Calculations on lanthanum lutetium oxide (LaLuO3) (P3m1) (biaxial ε∥ = +1.6%, (0001) plane) with DFT-PBEsol yield a lattice constant a of 3.789 Å, a lattice constant c of 5.747 Å, a density of 8.411 g/cm³, a mean distance to the nearest neighbour of 2.260 Å, a shortest distance from O to its first shell of neighbours of 2.098 Å and a longest distance from O to its first shell of neighbours of 3.061 Å.
When SrRuO3 (orthorhombic, Pnma) is measured, the density is 6.484 g/cm³. Calculations on monostrontium ruthenate (SrRuO3) (Imma) with DFT-PBE yield a lattice constant a of 5.573 Å, a lattice constant b of 7.885 Å, a lattice constant c of 5.667 Å, a density of 6.313 g/cm³ and a mean distance to the nearest neighbour of 2.103 Å.
Calculations on SrPbTi2O6 (P4mm) (under 2.5 GPa pressure) with DFT-PBE yield a lattice constant a of 5.541 Å, a lattice constant c of 4.046 Å, a density of 6.504 g/cm³, a mean distance to the nearest neighbour of 2.041 Å, a shortest distance from Ti to its first shell of neighbours of 1.823 Å and a longest distance from Ti to its first shell of neighbours of 1.971 Å.
Calculations on ZrTiPd2Sn2 (P-4m2) (under 6 GPa pressure) with DFT-PBEsol yield a lattice constant a of 4.340 Å, a lattice constant c of 6.140 Å, a density of 8.462 g/cm³, a mean distance to the nearest neighbour of 2.649 Å, a shortest distance from Zr to its first shell of neighbours of 2.685 Å and a longest distance from Zr to its first shell of neighbours of 2.685 Å.
Experiment gives unstrained MnSnO3 (R-3) a = 5.359, c = 14.505 Å (diffraction). Calculations on ilmenite-type manganese metastannate (-0.75% uniaxial deformation along [1-100]) with DFT-PBEsol yield a lattice constant a of 5.332 Å, a lattice constant c of 14.47 Å, a density of 6.164 g/cm³, a mean distance to the nearest neighbour of 2.058 Å, a shortest distance from Sn to its first shell of neighbours of 2.046 Å and a longest distance from Sn to its first shell of neighbours of 2.132 Å.
Calculations on WCrO6 (P21/m) (biaxial ε∥ = +2%, (001) plane) with rev-vdW-DF2 yield a lattice constant a of 3.974 Å, a lattice constant b of 3.693 Å, a lattice constant c of 13.46 Å, a density of 5.579 g/cm³, a mean distance to the nearest neighbour of 1.733 Å and a shortest distance from O to its first shell of neighbours of 1.587 Å.
With DFT-PBE, we obtain for LaFe9Si4 (I4/mcm) a lattice constant a of 7.849 Å and a lattice constant c of 11.54 Å.
With DFT-PBEsol, we obtain for ordered Sc0.5In0.5N (C2/m) (biaxial ε∥ = +0.5%, (001) plane) a lattice constant a of 10.76 Å, a lattice constant b of 3.252 Å, a lattice constant c of 5.555 Å, a density of 6.506 g/cm³, a mean distance to the nearest neighbour of 2.258 Å and a shortest distance from Sc to its first shell of neighbours of 2.238 Å.
Calculations on MnCu4Al5 (Imma) with DFT-PBE yield a lattice constant a of 3.442 Å, a lattice constant b of 3.928 Å and a lattice constant c of 39.83 Å.
Calculations on Dy3Cr2Si2As (Cmcm) with DFT-PBE yield a lattice constant a of 4.142 Å, a lattice constant b of 10.89 Å and a lattice constant c of 13.79 Å.
Calculations on GeSi13 (R3) with DFT (r2SCAN) yield a lattice constant a of 10.21 Å, a lattice constant c of 9.453 Å, a density of 2.555 g/cm³ and a mean distance to the nearest neighbour of 2.358 Å.
With DFT-PBEsol, we obtain for ReMn3Zn4 (P4/mmm) a lattice constant a of 6.186 Å, a lattice constant c of 2.753 Å, a density of 9.655 g/cm³ and a mean distance to the nearest neighbour of 2.560 Å.